Simulation summary

| compound | space group | system | method | remark | result | measured |
|---|---|---|---|---|---|---|
| columbite-type SnO2 | - | ε_biax = -2% in the (010) plane | PBEsol | - | calculated band gap 1.43 eV | SnO2 (Pbcn): band gap 3.74 eV (film, optical transmission) |
| HfZr2SiO8 | Cmm2 | - | PBE | - | electron effective mass 0.97 electron masses | - |
| GaCu2Zn | P4/mmm | on the lattice of NiCu2Zn | LDA | - | lowest optical phonon at the zone centre (negative if imaginary) 174.9 cm⁻¹ | - |
| tetragonal ZrSrO3 | No. 140 | ε_biax = -2.4% in the (001) plane | rigid-ion Morse (force field) | - | energy relative to the unstrained cell 18.31 meV/atom; mean in-plane stress, positive in tension -9.090 GPa | - |
| zinc-blende ZnS | No. 216 | - | PBE | - | formation energy -0.82 eV per atom | formation enthalpy -203 kJ/mol (β) |
| orthorhombic Al5Ti3 | No. 47 | uniaxial strain ε = +2% along [100] | SevenNet-l3i5 (machine-learned potential) | - | volume 16.1 Å³ per atom | - |
| LiInO2 | P4/mmm | - | PBE | doubtful | density of states within about 0.2 eV of the Fermi level 0.066 states/eV per atom | - |
| rutile GeO2 | No. 136 | uniaxial strain ε = +0.75% along [110] | rigid-ion Morse (force field) | - | energy relative to the unstrained cell 0.702 meV/atom; uniaxial stress, positive in tension 3.167 GPa | - |
| tetragonal RuTiSr2O6 | No. 123 | ε_biax = +1.5% in the (001) plane | PET-OMAD-S (machine-learned potential) | - | volume 12.0 Å³ per atom | - |
| orthorhombic K3SbS4 | - | ε_biax = -1% in the (001) plane | MACE-MPA-0 (machine-learned potential) | - | volume 30.8 Å³ per atom | unstrained K3SbS4 (Cmc21): volume 29.12 Å³/atom (diffraction) |
| C49-TiSi2 | - | uniaxial strain ε = +1% along [010] | PBE | - | longest distance from Ti to its first shell of neighbours 2.841 Å; mean transverse strain -0.158 % | - |
| L12 Pt3Ni | No. 221 | - | PBE | not the ground state | lowest optical phonon at the zone centre (negative if imaginary) 115.2 cm⁻¹ | - |
| orthorhombic Sn2PbBaO6 | No. 38 | ε_biax = -1.6% in the (001) plane | HSE06@PBE | - | calculated band gap 2.49 eV | - |
| trigonal Cd4Mg2Se3Te3 | No. 156 | pressurized to 1.5 GPa | PBEsol | - | volume 29.7 Å³ per atom | - |
| cubic TiAlCaLaO6 | No. 216 | - | SevenNet-0 (machine-learned potential) | - | formation energy -3.23 eV per atom | - |
| trigonal Ga3In5Se6S2 | No. 156 | uniaxial strain ε = +1.6% along [0001] | PBE+D3(BJ) | - | electron effective mass 0.11 electron masses | - |
| tetragonal AgCo2Ir | No. 123 | lattice parameters set to TaCo2Ag values | PBE | - | density of states within about 0.2 eV of the Fermi level 1.275 states/eV per atom; mean Fermi velocity 2.711 10⁵ m/s; spin polarisation near the Fermi level -64.00 %; largest spin moment on one atom 1.894 μB; Drude plasma energy (mean over directions) 5.846 eV; Drude plasma energy (in the basal plane) 5.622 eV | - |
| cubic Tl | No. 225 | sheared by +3% between the [001] and [110] axes | MACE-MPA-0 (machine-learned potential) | - | energy relative to the unstrained cell 0.688 meV/atom; shear stress 0.235 GPa | - |
| cubic BaCuF3 | No. 221 | - | PBE | without LO-TO splitting | highest zone-center phonon 344 cm⁻¹ | - |
| trigonal Ta3Cr3C4 | No. 164 | pressurized to 5 GPa | PBEsol | - | magnetic moment 0.22 μB per atom | - |
| monoclinic Ni4Pt4Ge3Si5 | No. 6 | uniaxial strain ε = +3.6% along [010] | PET-OMat-S (machine-learned potential) | - | volume 14.5 Å³ per atom | - |
| 4H-SiC | - | - | GW (G₀W₀@PBEsol) | - | calculated smallest direct gap 4.336 eV | SiC (3C, F-43m): smallest direct gap 5.8 eV (X5v-X1c critical point transition, assigned with band calculation, reflectivity) |
| willemite-II Si3N4 | I-43d | - | PBE | - | calculated smallest direct gap 4.322 eV | Si3N4 (cubic spinel, Fd-3m): band gap 4.8 eV (powder, soft X-ray absorption and emission spectroscopy) |
| rhombohedral GeSi4C5 | No. 160 | pressurized to 10 GPa | PBEsol | - | change in volume -5.177 % | - |
| orthorhombic CoIrRuTa | No. 47 | - | LDA | - | density of states within about 0.2 eV of the Fermi level 0.868 states/eV per atom; mean Fermi velocity 3.902 10⁵ m/s | - |
| rhombohedral AlGaS3 | No. 148 | - | PBEsol | without LO-TO splitting | highest zone-center phonon 394 cm⁻¹ | - |
| rhombohedral TiHfCSi | No. 160 | ε_biax = +3% in the (0001) plane | r2SCAN | doubtful | energy relative to the unstrained cell 18.15 meV/atom | - |
| rhombohedral CaSrO2 | No. 166 | - | r2SCAN | without LO-TO splitting | highest zone-center phonon 457 cm⁻¹ | - |
| rhombohedral MoSTe | No. 160 | pressurized to 2 GPa | PBE+D3(BJ) | - | change in volume -3.203 % | - |
| rhombohedral Ga2YLaO6 | No. 155 | - | PBE | doubtful | hole mass (harmonic mean over directions) 1.691 m_e | - |
| trigonal Ge4SiC3 | No. 156 | - | r2SCAN | - | density of states within about 0.2 eV of the Fermi level 0.165 states/eV per atom | - |
| cubic Cr3Si | No. 225 | - | PBE | doubtful | magnetic moment 0.46 μB per atom | - |